- trigonal Pt3SeS5 [P3m1], substitutional Fe impurity at the Pt site (FePt) (site 2 of 3), x_Fe = 16.7%: rev-vdW-DF2 lattice constant a 3.578 Å, lattice constant c 14.83 Å, mean distance from the doped site to its 6 nearest neighbours 2.333 Å, change in volume per atom -1.536 %
- T2-V5B2Si, substitutional Cl impurity at the B site (Cl_B), x_Cl = 25%: r2SCAN lattice constant a 5.871 Å, lattice constant c 10.64 Å, mean distance from the doped site to its nearest neighbour 2.300 Å, change in volume per atom 3.251 %
- 1T-SnSSe: r2SCAN+D3(BJ) lattice constant a 3.742 Å, lattice constant c 6.090 Å
- MgCNi3 [R-3m], N substituting for C, 1 in 7: PBE lattice constant a 5.398 Å, lattice constant c 6.619 Å, mean distance from the doped site to its 6 nearest neighbours 1.912 Å, change in volume per atom -0.012 %
- orthorhombic NbMoGe4 [Pmc2_1], substitutional Sn impurity at the Ge site (SnGe) (site 1 of 4), x_Sn = 6.25%: PBEsol lattice constant a 3.464 Å, lattice constant b 8.781 Å, lattice constant c 6.438 Å, mean distance from the doped site to its 10 nearest neighbours 2.875 Å, change in volume per atom 1.702 %
- monoclinic ordered Ga1.5Al0.5O3 [Cm]: PBE lattice constant a 12.38 Å, lattice constant b 3.056 Å, lattice constant c 5.825 Å
- rhombohedral Li4AgInSn2 [R-3m], substitutional Pb impurity at the Ag site (PbAg), substitution level 1/4: PBEsol lattice constant a 4.693 Å, lattice constant c 22.96 Å, mean distance from the doped site to its 8 nearest neighbours 2.933 Å, change in volume per atom 2.937 %
- tetragonal Mn2PdNi [P4/mmm]: PBEsol lattice constant a 2.865 Å, lattice constant c 6.382 Å, density 8.717 g/cm³, mean distance to the nearest neighbour 2.541 Å, shortest distance between two atoms 2.502 Å
- Na3ClI2 [P-3m1]: PBE lattice constant a 4.419 Å, lattice constant c 10.84 Å
- tetragonal copper thiochromite [I4_1/amd]: PBE lattice constant a 6.965 Å, lattice constant c 9.843 Å
- antifluorite Na2Se [Fm-3m]: PBE lattice constant a 6.843 Å; vs lab value: a = 6.809 Å (diffraction)
- tetragonal CuSn3O4 [P4mm], substitutional Li impurity at the Cu site (LiCu), substitution level 1/4: rev-vdW-DF2 lattice constant a 3.837 Å, lattice constant c 9.014 Å, mean distance from the doped site to its 4 nearest neighbours 2.024 Å, change in volume per atom -0.497 %
- beta-nickel diarsenide, substitutional Mn impurity at the Ni site (MnNi), x_Mn = 25%: LDA lattice constant a 4.972 Å, lattice constant b 5.798 Å, lattice constant c 3.188 Å, mean distance from the doped site to its 6 nearest neighbours 2.298 Å, change in volume per atom -1.692 %
- α-cadmium indium selenide: PBEsol lattice constant a 5.774 Å, lattice constant c 5.907 Å; vs lab value: a = 5.823 Å (298 K, a = c)
- marcasite-type RuSb2 [Pnnm], Cu substituting for Ru, under -2.4% of biaxial strain in the (001) plane, 1 in 8: PBE lattice constant a 5.874 Å, lattice constant b 6.581 Å, lattice constant c 3.336 Å, mean distance from the doped site to its 6 nearest neighbours 2.662 Å, change in volume per atom 1.943 %
- Li3Ag [Fm-3m]: LDA lattice constant a 6.256 Å; vs lab value: a = 6.515 Å (X-ray powder diffraction)
- titanium aluminum carbide 312 MAX phase, substitutional vanadium impurity at the Ti site (3-fold site), substitution level 1/24: r2SCAN lattice constant a 3.064 Å, lattice constant c 18.57 Å, mean distance from the doped site to its 3 nearest neighbours 1.999 Å, change in volume per atom -0.678 %
- corundum-type gallium(III) oxide, substitutional Sn impurity at the Ga site (SnGa), substitution level 1/16: PBEsol lattice constant a 5.061 Å, lattice constant c 13.58 Å, mean distance from the doped site to its 6 nearest neighbours 2.098 Å, change in volume per atom 3.169 %
- PbTiO3 [P4mm]: LDA lattice constant a 3.865 Å, lattice constant c 4.030 Å; vs lab value: a = 3.902, c = 4.147 Å (tetragonal)
- trigonal HfNbN2 [P-3m1]: LDA lattice constant a 3.019 Å, lattice constant c 10.83 Å, density 11.63 g/cm³, mean distance to the nearest neighbour 2.191 Å, shortest distance between two atoms 2.185 Å
- cubic LiSrIn3P4 [P-43m]: PBEsol lattice constant a 6.149 Å
- rhombohedral gallium trifluoride: PBE lattice constant a 5.115 Å, lattice constant c 13.26 Å; vs lab value: a = 5, c = 12.97 Å (VF3 type)
- tetragonal PbGeSi14 [P-42m]: PBEsol lattice constant a 5.524 Å, lattice constant c 11.05 Å
- rhombohedral CdSnF6 [R-3]: PBE lattice constant a 5.562 Å, lattice constant c 14.78 Å; vs lab value: a = 5.37, c = 14.47 Å (diffraction)
- Heusler LiPd2Ge [Fm-3m]: r2SCAN lattice constant a 6.027 Å; vs lab value: a = 6.008 Å (Heusler L21, 300 K, powder XRD)
- hexagonal LuHf2Zr [P-6m2]: PBEsol lattice constant a 3.220 Å, lattice constant c 10.19 Å, density 11.31 g/cm³, mean distance to the nearest neighbour 3.126 Å, mean distance from Lu to its 12 nearest neighbours 3.214 Å
- Bi2MnFeO6 [R3]: PBEsol lattice constant a 5.492 Å, lattice constant c 13.41 Å, density 8.882 g/cm³, mean distance to the nearest neighbour 2.021 Å, mean distance from Bi to its 6 nearest neighbours 2.402 Å
- ScInN2 [R3m]: PBEsol lattice constant a 3.486 Å, lattice constant c 16.87 Å, density 5.271 g/cm³, mean distance to the nearest neighbour 2.102 Å, mean distance from Sc to its 4 nearest neighbours 2.096 Å
- monoclinic ordered Ge0.4Si0.6 [C2/m]: PBEsol lattice constant a 20.32 Å, lattice constant b 3.915 Å, lattice constant c 5.529 Å, density 3.601 g/cm³, mean distance to the nearest neighbour 2.373 Å, β of the conventional cell 105.7 °
- alpha-Si3N4 [P31c], O substituting for N (site 2 of 4), 1 in 16: PBE lattice constant a 7.905 Å, lattice constant c 5.660 Å, mean distance from the doped site to its 3 nearest neighbours 1.840 Å, change in volume per atom 1.492 %
- monoclinic ordered Sc0.125Ga0.125Al0.75N [C2/m], substitutional C impurity at the N site (CN) (next to 4 Al and 2 Ga), x_C = 4.17%: PBEsol lattice constant a 9.246 Å, lattice constant b 4.177 Å, lattice constant c 8.253 Å, mean distance from the doped site to its 6 nearest neighbours 2.061 Å, change in volume per atom 0.594 %
- tetragonal CuMnAs: PBE lattice constant a 3.682 Å, lattice constant c 6.420 Å; vs lab value: CuMnAs (P4/nmm): a = 3.82, c = 6.318 Å (film, X-ray diffraction)